Calculated properties

dimorphite (tetraarsenic trisulfide), +0.5% (001) biaxial strain
functional: HSE06+D3
lattice parameter a: 9.400 Å
cell parameter along the b axis: 8.196 Å
cell parameter along the c axis: 10.54 Å
density: 3.239 g/cm^3
mean nearest-neighbour distance: 2.213 Å
min. S–1NN distance: 2.208 Å
lab value: As4S3 (Pnma): a = 11.21, b = 9.9, c = 6.58 Å (diffraction, on the paper's own axes); unstrained As4S3 (dimorphite, Pnma): density = 3.58 g/cm³ (measured density)

Fe2TeS6 in P42/mnm, at 5 GPa
functional: r2SCAN
lattice parameter a: 5.397 Å
cell parameter along the c axis: 10.90 Å
density: 4.516 g/cm^3
mean nearest-neighbour distance: 2.268 Å
min. S–1NN distance: 2.232 Å
longest S bond length in the first coordination shell: 2.563 Å

Ag5ZrMg4 in P4/mmm, +0.5% (110) biaxial strain
functional: r2SCAN
lattice parameter a: 3.176 Å
cell parameter along the c axis: 18.26 Å
density: 6.563 g/cm^3
mean nearest-neighbour distance: 2.869 Å
min. Ag–1NN distance: 2.852 Å
longest Ag bond length in the first coordination shell: 3.562 Å

SnAlPd2 in P21/c
functional: r2SCAN
lattice parameter a: 7.036 Å
cell parameter along the b axis: 6.610 Å
cell parameter along the c axis: 5.971 Å
density: 8.576 g/cm^3
mean nearest-neighbour distance: 2.562 Å
lattice parameter β (conventional cell): 90.16 degrees

NiCr2B2 in Immm
functional: r2SCAN
lattice parameter a: 3.027 Å
cell parameter along the b axis: 4.349 Å
cell parameter along the c axis: 6.584 Å
density: 7.061 g/cm^3
mean nearest-neighbour distance: 1.964 Å

Cu3Ni5 in Cmmm
functional: r2SCAN
lattice parameter a: 7.032 Å
cell parameter along the b axis: 7.046 Å
cell parameter along the c axis: 3.490 Å
density: 9.299 g/cm^3
mean nearest-neighbour distance: 2.464 Å

Sn2TiZrSe2 in P4mm, at p = 4 GPa
functional: r2SCAN
lattice parameter a: 3.884 Å
cell parameter along the c axis: 8.138 Å
density: 7.228 g/cm^3
mean nearest-neighbour distance: 2.745 Å
min. Ti–1NN distance: 2.706 Å
longest Ti bond length in the first coordination shell: 2.949 Å

Be2Mg3Se2Te3 in R3m, -2% biaxial strain in the (0001) plane
functional: HSE06
lattice parameter a: 4.077 Å
cell parameter along the c axis: 53.02 Å
density: 4.122 g/cm^3
mean nearest-neighbour distance: 2.490 Å
min. Te–1NN distance: 2.415 Å
longest Te bond length in the first coordination shell: 2.785 Å

Fe2LaGe in P63/mmc
functional: PBEsol
lattice parameter a: 4.126 Å
cell parameter along the c axis: 9.979 Å
density: 7.298 g/cm^3
mean nearest-neighbour distance: 2.473 Å

2H-niobium(IV) sulfide, uniaxial [1-100] strain of +1.5%
functional: r2SCAN+D3(BJ)
lattice parameter a: 3.364 Å
cell parameter along the c axis: 11.91 Å
density: 4.514 g/cm^3
mean nearest-neighbour distance: 2.471 Å
min. S–1NN distance: 2.471 Å
longest S bond length in the first coordination shell: 2.481 Å
lab value: unstrained NbS2 (2H, P63/mmc): a = 3.31 Å; unstrained NbS2 (hexagonal, P63/mmc): density = 4.41 g/cm³

Ni3La2 in Cmce, uniaxial [001] strain of +1%
functional: r2SCAN
lattice parameter a: 4.960 Å
cell parameter along the b axis: 9.502 Å
cell parameter along the c axis: 8.040 Å
density: 7.957 g/cm^3
mean nearest-neighbour distance: 2.653 Å
min. Ni–1NN distance: 2.480 Å
lab value: Ni3La2 (Cmce): a = 5.114, b = 9.732, c = 7.907 Å (diffraction, on the paper's own axes)

Ni2BaGe2O8 in P-3
functional: PBE+U
lattice parameter a: 5.500 Å
cell parameter along the c axis: 8.250 Å

1T''-VTe2 in C2/m
functional: r2SCAN+D3(BJ)
lattice parameter a: 14.30 Å
cell parameter along the b axis: 3.580 Å
cell parameter along the c axis: 9.128 Å
density: 6.981 g/cm^3
mean nearest-neighbour distance: 2.617 Å
lattice parameter β (conventional cell): 110.8 degrees

Ga5In2P6Sb in R3m, +2.25% (0001) biaxial strain
functional: HSE06
lattice parameter a: 4.105 Å
cell parameter along the c axis: 68.44 Å
density: 4.418 g/cm^3
mean nearest-neighbour distance: 2.412 Å
min. Sb–1NN distance: 2.574 Å
longest Sb bond length in the first coordination shell: 2.811 Å

LaInOSe2 in P4/nmm
functional: r2SCAN
lattice parameter a: 4.132 Å
cell parameter along the c axis: 13.49 Å
density: 6.165 g/cm^3
mean nearest-neighbour distance: 2.490 Å

Fe2Mn2Sc4Si3Ge in Pm, +1.5% (010) biaxial strain
functional: r2SCAN
lattice parameter a: 6.778 Å
cell parameter along the b axis: 3.768 Å
cell parameter along the c axis: 7.790 Å
density: 4.660 g/cm^3
mean nearest-neighbour distance: 2.580 Å
min. Ge–1NN distance: 2.532 Å

β-Mg2P2O7 in C2/m
functional: r2SCAN
lattice parameter a: 6.437 Å
cell parameter along the b axis: 8.264 Å
cell parameter along the c axis: 4.499 Å
density: 3.178 g/cm^3
mean nearest-neighbour distance: 1.619 Å
lattice parameter β (conventional cell): 103.6 degrees
lab value: Mg2P2O7 (monoclinic, P21/c): density = 3.058 g/cm³

Pd3Cu2AuPt2 in C2/m, uniaxial [010] strain of +2.4%
functional: r2SCAN
lattice parameter a: 7.682 Å
cell parameter along the b axis: 7.986 Å
cell parameter along the c axis: 5.395 Å
density: 14.57 g/cm^3
mean nearest-neighbour distance: 2.697 Å
min. Pd–1NN distance: 2.697 Å

33R-carborundum, at p = 12 GPa
functional: r2SCAN
lattice parameter a: 3.029 Å
cell parameter along the c axis: 81.73 Å
density: 3.384 g/cm^3
mean nearest-neighbour distance: 1.855 Å
min. C–1NN distance: 1.853 Å
longest C bond length in the first coordination shell: 1.863 Å
lab value: SiC (33R, R3m) at ambient pressure: a = 3.073, c = 82.94 Å (hexagonal axes); SiC (mixed 4H and 6H, P63mc) at ambient pressure: density = 3.21 g/cm³ (ceramic, sintered with 1.5 wt% C added, about 0.6 wt% O in powder)

W3NbSSe7 in P3m1, at p = 4.5 GPa
functional: r2SCAN+D3(BJ)
lattice parameter a: 3.274 Å
cell parameter along the c axis: 24.66 Å
density: 8.915 g/cm^3
mean nearest-neighbour distance: 2.509 Å
min. Nb–1NN distance: 2.549 Å
longest Nb bond length in the first coordination shell: 2.550 Å

AuCrSc2C in Cmmm, magnetic moments in a 120° spiral
functional: PBEsol
lattice parameter a: 6.353 Å
cell parameter along the b axis: 6.325 Å
cell parameter along the c axis: 3.809 Å
density: 7.614 g/cm^3
mean nearest-neighbour distance: 2.246 Å

Al3FeRu4 in P4/mmm, uniaxial [001] strain of -0.75%
functional: PBEsol
lattice parameter a: 4.187 Å
cell parameter along the c axis: 5.895 Å
density: 8.695 g/cm^3
mean nearest-neighbour distance: 2.553 Å
min. Ru–1NN distance: 2.545 Å
longest Ru bond length in the first coordination shell: 3.000 Å

HfSnSe2Te2 in C2/m
functional: rev-vdW-DF2
lattice parameter a: 14.38 Å
cell parameter along the b axis: 3.853 Å
cell parameter along the c axis: 7.179 Å
density: 6.841 g/cm^3
mean nearest-neighbour distance: 2.800 Å
lattice parameter β (conventional cell): 119.9 degrees

Sn3ZrS7Te in P3m1
functional: r2SCAN+rVV10
lattice parameter a: 3.712 Å
cell parameter along the c axis: 24.32 Å
density: 4.573 g/cm^3
mean nearest-neighbour distance: 2.608 Å
min. Sn–1NN distance: 2.582 Å
longest Sn bond length in the first coordination shell: 2.594 Å